First-principles data

tetragonal NbWO$_5$ [I4mm, #107], at 1.5 GPa by PBE → average volume per atom 18.4 Å³/atom
orthorhombic Ti$_5$V$_3$Si$_8$ [Cmmm, #65], +3% uniaxial strain along [001] by PBEsol → average volume per atom 13.6 Å³/atom
TaNbRu5Co [Pmm2] by PET-OMat-S (machine-learned potential) → average volume per atom 14.4 Å³/atom
ZnPb3 [Fm-3m] by PBE → average volume per atom 28.7 Å³/atom
orthorhombic FeCo$_9$ [Amm2, #38] by PBE → average volume per atom 11.0 Å³/atom
Li2Au2Sn2Sb3As [Fmm2] by PBE → average volume per atom 26.7 Å³/atom
cubic BeY$_3$PS$_4$ [P$\bar{4}$3m, #215], -1.5% biaxial strain in the (001) plane by PW91 → average volume per atom 22.3 Å³/atom
Cr2Tl [I4/mmm], -1.5% biaxial strain in the (001) plane by r2SCAN → average volume per atom 14.8 Å³/atom
L12 MgAg3 [Pm-3m] by SCAN → average volume per atom 17.1 Å³/atom [expt.: volume = 17.34 Å³/atom (diffraction)]
GeSi2O6 [C2] by PET-OMat-S (machine-learned potential) → average volume per atom 13.6 Å³/atom
orthorhombic ordered WS$_{1.5}$Se$_{0.5}$ [Pmm2, #25] by PET-OMAD-S+D3(BJ) (machine-learned potential) → average volume per atom 17.1 Å³/atom
GaN, +1.5% biaxial strain in the (11-20) plane by PBE+D3 → average volume per atom 11.9 Å³/atom [expt.: unstrained GaN (P63mc): volume = 11.52 Å³/atom (diffraction)]
tetragonal ordered ZnSe$_{0.5}$Te$_{0.5}$ [P$\bar{4}$m2, #115], +2% uniaxial strain along [110] by PET-MAD-S 1.6+D3(BJ) (machine-learned potential) → average volume per atom 25.2 Å³/atom
tetragonal Mg$_2$GaVP$_4$ [I$\bar{4}$, #82], -1% biaxial strain in the (100) plane by r2SCAN+D3(BJ)-ATM → average volume per atom 21.6 Å³/atom
orthorhombic Co$_2$PtMn [Pmmm, #47] by SevenNet-0 (machine-learned potential) (remark: not the ground state; doubtful: it relaxed to a cell whose proportions differ from the given one's by over 8%) → average volume per atom 12.0 Å³/atom
monoclinic CdFeS$_2$Sb$_2$ [Pm] by PBEsol → average volume per atom 20.4 Å³/atom
orthorhombic Ti$_3$W$_2$VN$_6$ [Amm2, #38], at 4 GPa by PBE → average volume per atom 9.5 Å³/atom
Mg2SSe [R3m] by MACE-MPA-0 (machine-learned potential) → average volume per atom 25.2 Å³/atom
D019 Ti$_3$Ga [P6$_3$/mmc, #194] by AM05 → average volume per atom 15.7 Å³/atom [expt.: volume = 16.54 Å³/atom (diffraction)]
rhombohedral CaB$_2$PtO$_6$ [R$\bar{3}$, #148], +0.5% biaxial strain in the (10-10) plane by SevenNet-l3i5 (machine-learned potential) → average volume per atom 11.1 Å³/atom
tetragonal Sr$_2$ZrSnO$_6$ [P4/mmm, #123], at 6 GPa by rigid-ion Morse (force field) → average volume per atom 13.5 Å³/atom
monoclinic SnZnO$_2$ [Cm, #8] by LDA → average volume per atom 15.5 Å³/atom
ZrTaNbN3 [Amm2], +1.5% uniaxial strain along [100] by PET-OMat-S (machine-learned potential) → average volume per atom 11.3 Å³/atom
tetragonal BaCaTi$_2$O$_6$ [P4/mmm, #123] by PET-OMAD-S (machine-learned potential) → average volume per atom 11.9 Å³/atom